C15 V<sub>2</sub>Ta, under biaxial strain of +0.8% in the (111) plane / PET-MAD-S 1.6 (machine-learned potential) / minimum optical phonon frequency ω<sub>min</sub> at the Γ point (imaginary modes negative): 143.3 cm⁻¹
HHgOF in Pnma, no. 62 / DFT-r2SCAN / volume: 13.1 Å³ per atom [measured: HHgOF (P212121): volume 12.59 Å³/atom (diffraction)]